DFT results

We ran DFT (r2SCAN) on AgAcLiGe2 (I-4m2, no. 119) and found that its mean Bader basin volume (Li) is 3.6 Å³, its mean Bader basin volume (Ac) is 26.3 Å³, its mean Bader basin volume (Ag) is 23.4 Å³ and its mean Bader basin volume (Ge) is 27.3 Å³.

When ordered Mn2CoGe0.5Si0.5 (P-4m2, no. 115) is calculated with DFT (r2SCAN), the magnetisation is 0.24 T and the spin polarisation at Fermi level is 75 %.

When TlCrP2O8 (R-3, no. 148) is calculated with DFT (r2SCAN), the mean spins with what they induce (Cr) is 1 μB.

When Mn3GeBr8 (R-3m, no. 166) is calculated with r2SCAN+U+rVV10, the formation energy is -1.08 eV per atom.

We ran DFT (r2SCAN) on La8Si5Bi (I-4, no. 82) and found that its mean Bader basin volume (La) is 25.0 Å³, its mean Bader basin volume (Si) is 35.6 Å³ and its mean Bader basin volume (Bi) is 42.0 Å³.

When TaGaPtO6 (P4_2nm, no. 102) is calculated with DFT (r2SCAN), the shear modulus is 101 GPa, the Young's modulus is 265 GPa, the Poisson ratio is 0.32, the density is 9.19 g/cm³, the hydrostatic bulk modulus is 241 GPa and the universal anisotropy index is 2.1.

When AlPt2Ba5O11 (Pnma, no. 62) is calculated with DFT (r2SCAN), the electrons per atom (filled shells, O 2p) is 5.2 and the band centre from the Fermi level (filled shells, O 2p) is -2.74 eV.

When UPbRb2Te4 (P2/m, no. 10) is calculated with hybrid DFT (HSE06), the theoretical least direct gap is 1.56 eV.

When MnLa2C2 (C2/m, no. 12) is calculated with DFT (r2SCAN), the elastic constant (C44) is 28.0 GPa, the elastic constant (C55) is 31.4 GPa, the elastic constant (C66) is 29.9 GPa, the elastic constant (C15) is -8.1 GPa, the elastic constant (C25) is -18.0 GPa and the elastic constant (C35) is 4.9 GPa.

When RbCmW2O8 (C2/c) is calculated with DFT (r2SCAN), the electron density of states mass is 6.4 m_e, the effective density of conduction states at 300 K is 4e+20 per cm³, the distance to the next conduction band of its spin is 0.07 eV, the hole mass is 19 m_e, the hole density of states mass is 21 m_e and the effective density of valence states at 300 K is 2.5e+21 per cm³.

When ZnLiKP2O7 (Pmc2_1, no. 26) is calculated with DFT (r2SCAN), the mean Bader charge (K) is 0.91 e, the mean Bader charge (Li) is 0.90 e, the mean Bader charge (Zn) is 1.39 e, the mean Bader charge (P) is 3.87 e and the mean Bader charge (O) is -1.56 e.

We ran DFT (r2SCAN) on Ba4Al3Si5 (P-6m2) and found that its mean Bader charge (Ba) is 1.16 e, its mean Bader charge (Al) is 1.21 e and its mean Bader charge (Si) is -1.65 e.

When Fe3Ca8N8 (C2/m, no. 12) is calculated with DFT (r2SCAN), the log moment slope with log volume is 0.24 and the hydrostatic bulk modulus is 81.7 GPa.

When Fe2CaCl6 (C2/m, no. 12) is calculated with r2SCAN+U+rVV10 shifted to the HSE06 gap, the refractive index at long wavelengths is 1.81, the electronic permittivity is 3.27, the refractive index at 589 nm is 1.84, the birefringence at long wavelengths is 0.063, the birefringence at 589 nm is 0.070 and the Abbe number is 35.

When Ga3Cr4V2N3 (C2/c, no. 15) is calculated with hybrid DFT (HSE06), the theoretical band gap is 0.00 eV.

We ran DFT (r2SCAN) on MoCrIr6 (P-6m2) and found that its magnetisation is 0.14 T and its spin polarisation at Fermi level is 41 %.

We ran DFT (r2SCAN) on RuNdSi3 (I4mm, no. 107) and found that its resistivity times mean free path along worst axis is 20.6 ×10⁻¹⁶ Ω m².

When rhombohedral MnNiLa2O6 is calculated with hybrid DFT (HSE06), the theoretical least direct gap is 3.35 eV.

When Rh3Co4 (I4/mmm, no. 139) is calculated with DFT (r2SCAN), the mean Bader charge (Co) is 0.18 e and the mean Bader charge (Rh) is -0.24 e.

When VCo2Zn (Fm-3m) is calculated with DFT (r2SCAN), the shear modulus is 108 GPa, the Young's modulus is 271 GPa, the Poisson ratio is 0.26, the density is 8.34 g/cm³, the hydrostatic bulk modulus is 187 GPa and the universal anisotropy index is 0.60.

We ran DFT (r2SCAN) on Ga5AuTi6 (Immm, no. 71) and found that its plasma frequency is 2.19 eV, its rms Fermi velocity is 2.64 ×10⁵ m/s, its resistivity times mean free path is 29.8 ×10⁻¹⁶ Ω m², its lowest plasma frequency is 1.98 eV, its highest plasma frequency is 2.37 eV and its resistivity times mean free path along best axis is 26.2 ×10⁻¹⁶ Ω m².

When Ga2Ni3Ca (P6/mmm, no. 191) is calculated with DFT (r2SCAN), the states at the Fermi level per eV per atom of its element (Ca 3d) is 0.12, the states at the Fermi level per eV per atom of its element (Ni 3d) is 0.27, the states at the Fermi level per eV per atom of its element (Ga 4s) is 0.031 and the states at the Fermi level per eV per atom of its element (Ga 4p) is 0.26.

When WHCl6 (P-1, no. 2) is calculated with r2SCAN+U+rVV10, the electron density of states mass is 3.4 m_e, the effective density of conduction states at 300 K is 1.6e+20 per cm³, the distance to the next conduction band of its spin is 0.17 eV, the hole mass is 6.9 m_e, the hole density of states mass is 6.7 m_e and the effective density of valence states at 300 K is 4.4e+20 per cm³.

When Tl2MgCr3F12 (R-3m) is calculated with r2SCAN+U, the electrons per atom (filled shells, F 2p) is 5.7 and the band centre from the Fermi level (filled shells, F 2p) is -6.91 eV.

When CaRb2P2O6 (R-3m, no. 166) is calculated with DFT (r2SCAN), the electron density of states mass is 0.56 m_e, the effective density of conduction states at 300 K is 1e+19 per cm³, the distance to the next conduction band is 0.70 eV, the hole mass is 1.4 m_e, the hole density of states mass is 1.6 m_e and the effective density of valence states at 300 K is 5.1e+19 per cm³.

We ran r2SCAN+rVV10 shifted to the HSE06 gap on AuCuK4Sb2 (C2/m, no. 12) and found that its theoretical onset above band gap is 0.44 eV, its onset of direct absorption at 10 per μm is 2.38 eV, its direct absorption at 589 nm is 1.3 per μm and its efficiency of an ideal solar cell 0.5 μm thick by direct absorption is 17.5 %.

We ran r2SCAN+U on NiCoP4O12 (C2/c) and found that its volume is 11.7 Å³ per atom. When NiCoP4O12 (C2/c) is measured, the volume is 11.67 Å³/atom (diffraction).

We ran DFT (r2SCAN) on Mg2Y6ON (Fm-3m, no. 225) and found that its colour CIELAB (L*) is 75, its colour CIELAB (a*) is -7, its colour CIELAB (b*) is 0.00 and its colour CIELAB (C*) is 7.

When RaCo3V2O8(OH)2 (R-3m) is calculated with r2SCAN+U, the formation energy is -2.01 eV per atom.

When VZnCsP6O18 (P1, no. 1) is calculated with r2SCAN+U, the elastic constant (C45) is 1.7 GPa, the elastic constant (C46) is -0.9 GPa and the elastic constant (C56) is 5.7 GPa.

We ran r2SCAN+rVV10 on CdCeCl6 (C2/m, no. 12) and found that its nearest neighbours (Ce–Cl) is 2.60 Å and its nearest neighbours (Cd–Cl) is 2.62 Å.

When Gd3WO9B (P6_3, no. 173) is calculated with hybrid DFT (HSE06), the theoretical least direct gap is 4.89 eV and the theoretical band gap with spin-orbit coupling is 4.78 eV.